| formula | space group | functional | result | experiment |
|---|---|---|---|---|
| hexagonal Ni2Mo3O8 | P63mc | GGA-PBEsol | lattice constant a 5.725 Å; lattice constant c 9.688 Å | a = 5.747, c = 9.863 Å (15 K, neutron powder diffraction) |
| monoclinic Ba2V4Te3O18 | C2/c | HSEsol | lattice constant a 19.693 Å; lattice constant b 5.616 Å; lattice constant c 14.689 Å; cell angle β 99.13 degrees | - |